Task: estimate the DFT (PBEsol) result for In2ZnSiO6 (R-3).
Answer: lowest optical-branch frequency at the BZ center (negative for an imaginary mode) 106.9 cm⁻¹, ⟨ε∞⟩ 4.747, average lattice thermal conductivity at room temperature 3.323 W/m-K, in-plane (⊥ c) lattice thermal conductivity at room temperature 3.242 W/m-K, c-axis phonon thermal conductivity κph at room temperature 3.486 W/m-K and average κL at room temperature (isotopically pure) 3.330 W/m-K

Task: estimate the r2SCAN meta-GGA result for wolfram (Pm-3n) (-1.5% biaxial strain in the (001) plane).
Answer: lowest optical-branch frequency at the BZ center (negative for an imaginary mode) 102.0 cm⁻¹

Task: estimate the mBEEF result for face-centered cubic palladium (+0.8% biaxial strain in the (110) plane).
Answer: cell volume per atom 14.8 Å3/atom
In experiments on unstrained Pd (Fm-3m), the volume is 14.75 Å³/atom (diffraction).

Q: What does HSE06 hybrid DFT give for NiIr2 (P-3m1)?
A: The cell volume per atom is 13.4 Å3/atom.

Q: What does optB88-vdW give for AuNi7 (Fm-3m)?
A: The theoretical band gap is 0.00 eV.

Task: estimate the PBEsol+SOC result for ScRhFeCd (F-43m).
Answer: total magnetic moment per atom 0.48 μ_B/atom

Q: What does HSE06 hybrid DFT give for titanium monoarsenide (P6_3/mmc)?
A: The cell volume per atom is 16.9 Å3/atom.

Q: What does DFT (PBEsol) give for tetragonal platinous sulfide (remark: without LO-TO splitting)?
A: The highest Γ-point phonon frequency is 476 cm⁻¹.